How well do first-principles methods describe C8H7CoN3O2S2 (P-1)?

Volume: calculated: r2SCAN+rVV10 11.74 Å³/atom | experiment: 12.50 Å³/atom (298 K, diffraction)